{"formula": "ZrTe2", "sg": "P-3m1, trigonal", "case": "fixed IrTe2 cell", "xc": "rVV10", "lowest optical phonon at the zone centre (negative if imaginary) [cm⁻¹]": 130.1}
{"formula": "ZnCd2MgSe4", "sg": "I-4, tetragonal", "xc": "PET-OMat-S (machine-learned potential)", "lowest optical phonon at the zone centre (negative if imaginary) [cm⁻¹]": 52.23}
{"formula": "4H-Ge", "sg": "P63/mmc", "case": "-1% biaxial strain in the (0001) plane", "xc": "PET-OMAD-S (machine-learned potential)", "lowest optical phonon at the zone centre (negative if imaginary) [cm⁻¹]": 47.84}
{"formula": "ThCr2Si2-type Ir2YSi2", "case": "pressure: 3 GPa", "xc": "LDA", "lowest optical phonon at the zone centre (negative if imaginary) [cm⁻¹]": 114.5}
{"formula": "B2 AlNi", "case": "-0.5% equibiaxial strain in (001)", "xc": "MEAM (force field)", "lowest optical phonon at the zone centre (negative if imaginary) [cm⁻¹]": 307.1}
{"formula": "B2NP", "sg": "R3m, rhombohedral", "case": "-0.75% equibiaxial strain in (0001)", "xc": "GFN1-xTB (tight binding)", "lowest optical phonon at the zone centre (negative if imaginary) [cm⁻¹]": 281.0}
{"formula": "Mg3As2", "sg": "Pn-3m, cubic", "case": "fixed Mg3P2 cell", "xc": "PBEsol", "lowest optical phonon at the zone centre (negative if imaginary) [cm⁻¹]": -67.85, "birefringence (extraordinary less ordinary index)": 0.000}
{"formula": "hexagonal TiBaO3", "sg": "P63/mmc, hexagonal", "case": "uniaxial strain ∥ [1-100]: +1%", "xc": "PET-MAD-S 1.6 (machine-learned potential)", "lowest optical phonon at the zone centre (negative if imaginary) [cm⁻¹]": -139.5}
{"formula": "InCu2LaO4", "sg": "C2/m, monoclinic", "xc": "r2SCAN", "lowest optical phonon at the zone centre (negative if imaginary) [cm⁻¹]": 70.52}
{"formula": "AuReO4", "sg": "I41/a", "xc": "PBEsol", "lowest optical phonon at the zone centre (negative if imaginary) [cm⁻¹]": 28.92}
{"formula": "Ni2AlGe", "sg": "Fm-3m", "case": "on the lattice of Ni2MnGe", "xc": "PET-OMat-S (machine-learned potential)", "lowest optical phonon at the zone centre (negative if imaginary) [cm⁻¹]": 143.4}
{"formula": "cubic perovskite ZnKF3", "case": "uniaxial strain ∥ [001]: -2.4%", "xc": "r2SCAN", "lowest optical phonon at the zone centre (negative if imaginary) [cm⁻¹]": 133.9, "mean electronic relative permittivity": 2.275, "long-wavelength refractive index (mean over directions)": 1.508, "birefringence (extraordinary less ordinary index)": -0.002, "experimental value": "unstrained ZnKF3 (Pm-3m): electronic permittivity 2.17 (single crystal, infrared reflectivity at room temperature), refractive index 1.53 (at 589 nm)"}
{"formula": "TlAuK2I6", "sg": "P4/mmm, tetragonal", "xc": "SevenNet-0 (machine-learned potential)", "lowest optical phonon at the zone centre (negative if imaginary) [cm⁻¹]": -39.69}
{"formula": "LiNaS2", "sg": "P63/mmc, hexagonal", "xc": "WC", "lowest optical phonon at the zone centre (negative if imaginary) [cm⁻¹]": -25.82}
{"formula": "Cs6CdZnCl10", "sg": "I-42m", "xc": "PET-OMat-S (machine-learned potential)", "lowest optical phonon at the zone centre (negative if imaginary) [cm⁻¹]": 21.73}
{"formula": "NiAgIn2", "sg": "P2/m", "xc": "MACE-MPA-0 (machine-learned potential)", "lowest optical phonon at the zone centre (negative if imaginary) [cm⁻¹]": 38.21}
{"formula": "RuLaSi", "sg": "P4/nmm, tetragonal", "xc": "PBE", "lowest optical phonon at the zone centre (negative if imaginary) [cm⁻¹]": 97.28}
{"formula": "Zr7As4O8", "sg": "P-1", "xc": "SevenNet-l3i5 (machine-learned potential)", "remark": "doubtful: it relaxed to a cell whose proportions differ from the given one's by over 8%", "lowest optical phonon at the zone centre (negative if imaginary) [cm⁻¹]": 42.31}
{"formula": "HfZr3V2N6", "sg": "P-3m1", "xc": "MACE-MPA-0 (machine-learned potential)", "lowest optical phonon at the zone centre (negative if imaginary) [cm⁻¹]": 49.73}
{"formula": "Ta2Ti2ZrN5", "sg": "R3m, rhombohedral", "xc": "PET-MAD-S 1.6 (machine-learned potential)", "lowest optical phonon at the zone centre (negative if imaginary) [cm⁻¹]": 92.88}
{"formula": "ZnPbSe2", "sg": "R-3m, rhombohedral", "case": "-1.2% equibiaxial strain in (0001)", "xc": "revPBE+D3(BJ)", "remark": "doubtful: the pseudopotential, basis or grid may have caused an error", "lowest optical phonon at the zone centre (negative if imaginary) [cm⁻¹]": -67.40}
{"formula": "Zr3Ge3N8", "sg": "C2, monoclinic", "xc": "SevenNet-l3i5 (machine-learned potential)", "lowest optical phonon at the zone centre (negative if imaginary) [cm⁻¹]": 75.02}
{"formula": "Ga5AlN6", "sg": "Cm, monoclinic", "xc": "GFN1-xTB (tight binding)", "lowest optical phonon at the zone centre (negative if imaginary) [cm⁻¹]": 96.77}
{"formula": "Al2AgCo", "sg": "P4/mmm, tetragonal", "xc": "MACE-MPA-0 (machine-learned potential)", "remark": "not the ground state", "lowest optical phonon at the zone centre (negative if imaginary) [cm⁻¹]": 120.2}